Simulation summary

HSE06 run on Ca3GeO (Imma), +2.25% uniaxial strain along [010] finished: cell length a = 6.644 Å, length of lattice vector b = 9.642 Å, unit cell dimension c = 6.658 Å, crystallographic density D_x = 3.252 g/cc, mean NN distance = 2.522 Å, min. Ca–1NN distance = 2.358 Å [experimental value: Ca3GeO (Imma): a = 6.69, b = 9.45, c = 6.69 Å (powder X-ray diffraction, on the paper's own axes)]
PBEsol run on Np2Rh2Sn (P4/mbm), +2% uniaxial strain along [001] finished: cell length a = 7.382 Å, unit cell dimension c = 3.640 Å, crystallographic density D_x = 13.37 g/cc, mean NN distance = 2.766 Å, min. Rh–1NN distance = 2.743 Å, largest Rh–ligand distance in the first coordination shell = 2.898 Å
HSE06 run on RbLi2BrCl2 (Immm), +1.6% uniaxial strain along [010] finished: cell length a = 4.200 Å, length of lattice vector b = 5.496 Å, unit cell dimension c = 12.99 Å, crystallographic density D_x = 2.771 g/cc, mean NN distance = 2.608 Å, min. Rb–1NN distance = 3.459 Å
r2SCAN run on ordered SrSn0.75Si0.25 (Pmm2), -1.5% uniaxial strain along [001] finished: cell length a = 4.443 Å, length of lattice vector b = 5.049 Å, unit cell dimension c = 11.72 Å, crystallographic density D_x = 4.640 g/cc, mean NN distance = 3.109 Å, min. Si–1NN distance = 2.779 Å
r2SCAN+rVV10 run on SnMoS2Se2 (Pm) finished: cell length a = 5.811 Å, length of lattice vector b = 3.536 Å, unit cell dimension c = 6.663 Å, crystallographic density D_x = 5.300 g/cc, mean NN distance = 2.471 Å, β angle of the conventional unit cell = 92.03 degrees
r2SCAN run on YSn2 (Cmcm) finished: cell length a = 4.405 Å, length of lattice vector b = 16.61 Å, unit cell dimension c = 4.327 Å, crystallographic density D_x = 6.848 g/cc, mean NN distance = 3.069 Å [experimental value: a = 4.398, b = 16.32, c = 4.304 Å (on the paper's own axes)]
r2SCAN run on Al4NPAs2 (P3m1), at 2 GPa finished: cell length a = 3.733 Å, unit cell dimension c = 12.25 Å, crystallographic density D_x = 3.401 g/cc, mean NN distance = 2.202 Å, mean first-shell distance at the Al site = 2.281 Å
r2SCAN+D3(BJ) run on WReS2Te2 (Cm) finished: cell length a = 27.46 Å, length of lattice vector b = 3.266 Å, unit cell dimension c = 5.885 Å, crystallographic density D_x = 8.846 g/cc, mean NN distance = 2.493 Å, β angle of the conventional unit cell = 101.3 degrees
r2SCAN run on ordered Sn0.5Si6.5Pb (P-42m), +1.2% biaxial strain in the (001) plane finished: cell length a = 5.732 Å, unit cell dimension c = 11.31 Å, crystallographic density D_x = 4.013 g/cc, mean NN distance = 2.433 Å, min. Pb–1NN distance = 2.595 Å, largest Pb–ligand distance in the first coordination shell = 2.614 Å
r2SCAN run on pyrochlore Y2V2O7 finished: cell length a = 10.00 Å, crystallographic density D_x = 5.201 g/cc, mean NN distance = 1.993 Å, min. Y–1NN distance = 2.165 Å, largest Y–ligand distance in the first coordination shell = 2.165 Å [experimental value: a = 10.014 Å (X-ray diffraction)]
r2SCAN run on MgIn7La4Pt2Li2 (P1), -1.5% biaxial strain in the (001) plane finished: cell length a = 5.871 Å, length of lattice vector b = 8.702 Å, unit cell dimension c = 8.817 Å, crystallographic density D_x = 7.807 g/cc, mean NN distance = 2.865 Å, largest Li–ligand distance in the first coordination shell = 3.426 Å
PBEsol run on MnCr (P4/nmm) finished: cell length a = 2.778 Å, unit cell dimension c = 5.589 Å, crystallographic density D_x = 8.232 g/cc, mean NN distance = 2.341 Å